Calculated properties

compound  space group  system  theory  remark  result  measured
MnCo$_2$Ge  Fm$\bar{3}$m, cubic  -  LDA (VWN)  -  density of states N(E) averaged over approximately E$_F$ ± 0.4 eV 0.484 states/eV per atom; spin polarization ratio near the Fermi energy 41.68 %; maximum local spin moment 2.916 Bohr magnetons  ordered moment = 3.25 μB (for Mn, XMCD)
CaZr$_3$N$_4$  P6$_3$/mmc, hexagonal  -  r²SCAN+SOC  -  density of states N(E) averaged over approximately E$_F$ ± 0.4 eV 0.250 states/eV per atom  -
ZrCu$_4$Zn  F$\bar{4}$3m, cubic  -  LDA  -  density of states N(E) averaged over approximately E$_F$ ± 0.4 eV 0.362 states/eV per atom  -
tetragonal nickel chromite  -  -  r²SCAN  -  density of states N(E) averaged over approximately E$_F$ ± 0.4 eV 0.505 states/eV per atom; spin polarization ratio near the Fermi energy -40.90 %; maximum local spin moment 2.601 Bohr magnetons  NiCr2O4 (Fddd): ordered moment = 1.83 μB (for Ni, 2 K, neutron powder diffraction)
LaCoNiAs$_2$  Cmme, orthorhombic  P$_\text{As}$ defect (4-fold site), 1 in every 12 substituted  HSE12s  -  density of states N(E) averaged over approximately E$_F$ ± 0.4 eV 0.347 states/eV per atom  -
TaNbN2  P-3m1  -  rSCAN  -  density of states N(E) averaged over approximately E$_F$ ± 0.4 eV 0.273 states/eV per atom  -
B2 nickel monoaluminide  -  -  r²SCAN  -  density of states N(E) averaged over approximately E$_F$ ± 0.4 eV 0.439 states/eV per atom  -
Hf2TiS2Se4  P-3m1  neutral Ti-on-Hf antisite, 36-atom cell  MVS  doubtful: the average over energy may be far from the value at the Fermi level itself, and can even change the other way  density of states N(E) averaged over approximately E$_F$ ± 0.4 eV 0.177 states/eV per atom  -
CaNi$_4$O$_8$  R$\bar{3}$m, rhombohedral  -  r²SCAN  -  density of states N(E) averaged over approximately E$_F$ ± 0.4 eV 0.292 states/eV per atom; spin polarization ratio near the Fermi energy 13.12 %; maximum local spin moment 1.686 Bohr magnetons  -
MoReS$_3$Te  Pm, monoclinic  Mo$_\text{i}$ (q = 0) defect, 24-atom supercell  rVV10  -  density of states N(E) averaged over approximately E$_F$ ± 0.4 eV 0.561 states/eV per atom  -
FeSi2  P4/mmm  -  HSEsol  -  density of states N(E) averaged over approximately E$_F$ ± 0.4 eV 0.265 states/eV per atom  -
VCoPtPd  I$\bar{4}$m2, tetragonal  -  PBEsol  doubtful  density of states N(E) averaged over approximately E$_F$ ± 0.4 eV 1.045 states/eV per atom; spin polarization ratio near the Fermi energy -37.40 %; maximum local spin moment 1.063 Bohr magnetons  -
rock-salt hafnium carbide  Fm$\bar{3}$m, cubic  Pt$_\text{Hf}$ defect, 1 in every 16 substituted  HSE06  -  density of states N(E) averaged over approximately E$_F$ ± 0.4 eV 0.088 states/eV per atom  -
ZrCo$_2$Zn  Fm$\bar{3}$m, cubic  Mn$_\text{Co}$ defect, 1 in every 16 substituted  optPBE-vdW  -  density of states N(E) averaged over approximately E$_F$ ± 0.4 eV 0.622 states/eV per atom; spin polarization ratio near the Fermi energy -15.62 %; total magnetic moment per cell 1.579 Bohr magnetons; maximum local spin moment 2.116 Bohr magnetons  -
ScTi$_5$N$_6$  C2/m, monoclinic  -  HSE06  -  density of states N(E) averaged over approximately E$_F$ ± 0.4 eV 0.310 states/eV per atom  -
In5Se8  I-4m2  Pb substituting for In (6-fold site), 1 in 10  PBEsol  doubtful: the average over energy may be far from the value at the Fermi level itself, and can even change the other way  density of states N(E) averaged over approximately E$_F$ ± 0.4 eV 0.604 states/eV per atom  -